First-principles data

At the GGA-PBE level, RbBe2BO3F2 in R32, #155 shows a density of 2.804 g/cm³, a mean distance to the nearest neighbour of 1.624 Å, a lattice constant a of 4.475 Å, a lattice constant c of 20.52 Å and a mean distance from the Rb site to its 6 nearest neighbours of 2.892 Å. In experiments on it, a = 4.439, c = 19.82 Å (293 K, diffraction).
According to GGA-PBE, In2GaAlAs4 in R3m, #160 has a density of 4.892 g/cm³, a mean distance to the nearest neighbour of 2.533 Å, a lattice constant a of 4.217 Å, a lattice constant c of 41.39 Å and a mean distance from the As site to its 4 nearest neighbours of 2.586 Å.
According to GGA-PBEsol, CsCl-type rubidium bromide has a density of 4.057 g/cm³, a mean distance to the nearest neighbour of 3.529 Å, a lattice constant a of 4.075 Å and a shortest distance from Rb to another atom of 3.529 Å. In the lab, RbBr (NaCl structure, Fm-3m) shows a density of 3.359 g/cm³.
At the GGA-PBEsol level, AuBe in R-3m, #166 shows a density of 12.79 g/cm³, a lattice constant a of 2.864 Å, a lattice constant c of 11.29 Å and a shortest distance from Au to another atom of 2.505 Å.
At the GGA-PBE level, In3BAl2N6 in Cm shows a density of 5.537 g/cm³, a mean distance to the nearest neighbour of 1.885 Å, a lattice constant a of 12.06 Å, a lattice constant b of 3.269 Å, a lattice constant c of 7.724 Å and a β of the conventional cell of 103.8 °.
At the r2SCAN+D3(BJ) level, Re4S4SeTe3 in Pm shows a density of 8.859 g/cm³, a mean distance to the nearest neighbour of 2.463 Å, a lattice constant a of 5.872 Å, a lattice constant b of 3.134 Å, a lattice constant c of 13.76 Å and a β of the conventional cell of 98.85 °.
According to r2SCAN meta-GGA, cubic Laves phase Au2Pb (-0.8% biaxial strain parallel to (001)) (remark: doubtful: the k-mesh, or the interpolation on it, may be too coarse) has a density of 15.42 g/cm³ and a strain normal to the (001) plane of 1.002 %.
At the GGA-PBE level, Pb2HfTiO6 in P4mm, #99 shows a density of 8.747 g/cm³, a mean distance to the nearest neighbour of 2.058 Å, a lattice constant a of 5.695 Å, a lattice constant c of 4.312 Å and a shortest distance from Pb to another atom of 2.544 Å.
According to GGA-PBEsol, HfTi2TaO8 in Cmmm, #65 has a density of 7.166 g/cm³, a mean distance to the nearest neighbour of 1.991 Å, a lattice constant a of 6.623 Å, a lattice constant b of 6.666 Å, a lattice constant c of 6.121 Å and a mean distance from the Ta site to its 6 nearest neighbours of 1.992 Å.
According to GGA-PBEsol, Co3Cu3Ni2 in Pmm2, #25 has a density of 9.388 g/cm³, a mean distance to the nearest neighbour of 2.448 Å, a lattice constant a of 2.461 Å, a lattice constant b of 3.541 Å, a lattice constant c of 9.844 Å and a mean distance from the Cu site to its 12 nearest neighbours of 2.477 Å.
At the GGA-PBE level, fcc iron (remark: not the ground state; doubtful) shows a density of 8.804 g/cm³. As measured, it has a density of 7.65 g/cm³ (γ, fcc, high-temperature phase).
According to GGA-PBEsol, silver hydrogen fluoride in R-3m, #166 (at a pressure of 4 GPa) has a density of 5.509 g/cm³, a mean distance to the nearest neighbour of 1.453 Å, a shortest distance from F to its first shell of neighbours of 1.136 Å, a longest distance from F to its first shell of neighbours of 1.136 Å and a change in volume of -20.50 %.
According to GGA-PBE, K2AgAlCl6 in Fm-3m, #225 (+0.8% biaxial strain parallel to (001)) has a density of 2.684 g/cm³, a mean distance to the nearest neighbour of 2.635 Å, a shortest distance from Ag to its first shell of neighbours of 2.684 Å, a longest distance from Ag to its first shell of neighbours of 2.759 Å and a strain normal to the (001) plane of -0.759 %.
At the GGA-PBE level, RuRh2Al3 in Cmmm, #65 shows a density of 7.964 g/cm³, a mean distance to the nearest neighbour of 2.581 Å, a lattice constant a of 4.232 Å, a lattice constant b of 12.70 Å, a lattice constant c of 3.008 Å and a mean distance from the Ru site to its 8 nearest neighbours of 2.581 Å.
At the GGA-PBE level, Sc4AlN5 in R-3m, #166 shows a density of 4.223 g/cm³, a mean distance to the nearest neighbour of 2.207 Å, a lattice constant a of 3.139 Å, a lattice constant c of 38.27 Å and a mean distance from the Al site to its 6 nearest neighbours of 2.138 Å.
At the GGA-PBEsol level, GdLaPd4 in F-43m, #216 (+1% biaxial strain parallel to (001)) shows a density of 10.53 g/cm³, a mean distance to the nearest neighbour of 2.851 Å, a shortest distance from La to its first shell of neighbours of 3.156 Å, a longest distance from La to its first shell of neighbours of 3.331 Å and a strain normal to the (001) plane of -1.291 %.